Calculated properties

We ran PBE+D3(BJ) on S on the Br site (S_Br) in BrCu2Se (R3m, #160) (on 1 of 7 sublattice sites) and found that its density of states within about 0.4 eV of the Fermi energy is 0.563 states/eV per atom.
We ran DFT (LDA) on zincblende Si0.5Ge0.5 and found that its ΘD (elastic) is 471.2 K.
When Sc3In2GaN6 (C2/m) is calculated with DFT-r2SCAN, the V/N is 11.5 Å³ per atom.
We ran DFT-PBEsol on the (11-20) surface of Ti2SiGe (P-6m2) (7.0 Å film) and found that its mean nearest-neighbour distance is 2.444 Å, its slab thickness between the outermost nuclei is 5.272 Å and its minimum distance between any two atoms is 2.390 Å.
We ran DFT-PBEsol on the ordered Cd0.5Hg0.5S0.5Te0.5(11-20) surface (R3m, #160) (6.6 Å thick film) and found that its E_vac − E_VBM is 5.38 eV.
When a 2D sheet of ordered AlSb0.5As0.5 (P4mm, #99) (2-layer) is calculated with DFT (LDA), the vacuum work function is 4.68 eV.
When the α-cristobalite GeO2(001) surface (P4_12_12, #92) (7.3 Å thick film) is calculated with LAK, the electron affinity is 5.86 eV.
We ran DFT-PBE on P6PbSn2Zn3 (P-4m2, #115) and found that its unit cell dimension a is 4.077 Å and its c lattice constant is 17.08 Å.
We ran DFT-HSE06 on the (11-20) surface of Be3ZnS2Te2 (R3m) (5.8 Å film) and found that its calculated min. direct gap is 2.399 eV.
Experiment gives Si2Ta (P6222) a work function of 4.71 eV (298 K). We ran revPBE on the C40 Si2Ta(0001) surface (10.9 Å thick film) and found that its vacuum work function is 4.05 eV.
When ordered Ge0.5SiSn0.5C (Imm2, #44) is calculated with DFT-PBEsol, the enthalpy of formation is 0.20 eV atom⁻¹.
We ran DFT (LDA) on a (0001) film of FeCo2 (about 12 Å thick ({111} on the underlying cubic axes), with Pt for the outermost Co) and found that its vacuum work function is 5.42 eV.
As measured, bulk Cl3GeRb (P21/m) has an optical gap of 3.9 eV (powder, UV-visible absorption edge). We ran HSE06@PBE on the Cl3GeRb(100) surface (P2_1/m, #11) (21.9 Å thick film) and found that its calculated VBM–CBM gap is 4.63 eV.
When a sheet of CdPb2Br6 is calculated with PET-OMAD-S (machine-learned potential) (remark: doubtful: the cell and its end members may not have kept one structure), the mixing energy relative to isostructural PbBr2 and CdBr2 sheets is 6.697 meV per atom.
We ran DFT-HSE06 on the ordered Sn0.5Ge0.5Te(11-20) surface (C2/m, #12) (8.6 Å thick film) and found that its electron affinity is 3.89 eV.
We ran DFT (LDA) on a neutral Sc-on-In antisite in YSc2InN4 (I-4m2) (32-atom cell, from the pure elements) (remark: doubtful: it includes the strain energy of another functional's geometry) and found that its E_form is -4.76 eV.
When GaN (P63mc) is measured, the electron affinity is 4.1 eV. We ran vdW-DF on the β-GaN(110) surface (9.6 Å thick film) and found that its electron affinity is 4.27 eV.
When the MnP-type GePt(010) surface (Pnma, #62) (7.4 Å thick film) is calculated with DFT (LDA), the vacuum work function is 4.93 eV.
We ran r2SCAN+SOC on a 2D sheet of 1T-SSeTi (2-layer) and found that its vacuum work function is 5.58 eV.
When a neutral Ni vacancy (next to 4 Fe and 8 Ni) in FeNi6Sb (P4/mmm) (32-atom cell, from the pure elements) is calculated with DFT-PBEsol, the E_form is 2.05 eV.
We ran PBE+D3(BJ) on the BaSi2(11-20) surface (P6/mmm, #191) (16.4 Å thick film) (remark: doubtful: it includes the strain energy of another functional's geometry) and found that its γ_surf is 0.54 J/m2.
We ran DFT-r2SCAN on Zn substituting for In in ScInSi2O7 (C2) (1 in 4) and found that its unit cell dimension a is 6.549 Å, its lattice parameter b is 8.557 Å, its c lattice constant is 4.710 Å, its mean distance between the dopant and its 6 nearest neighbours is 2.153 Å and its relative change in volume per atom is -0.664 %.
When the ordered Ga0.8Al0.2As0.8Sb0.2(010) surface (Cm, #8) (4.1 Å thick film) is calculated with DFT-PBEsol, the mean nearest-neighbour distance is 2.420 Å, the slab thickness between the outermost nuclei is 3.167 Å and the minimum distance between any two atoms is 2.393 Å.
We ran WC on the CaGeMg(110) surface (F-43m, #216) (9.6 Å thick film) (remark: doubtful: it includes the strain energy of another functional's geometry) and found that its γ_surf is 0.84 J/m2.